Calculated properties

We ran HISS on chromium metal (Cr) in Pm-3n, #223 and found that its volume is 11.1 Å3/atom. Experiment gives Cr (Im-3m) a volume of 11.99 Å³/atom (diffraction).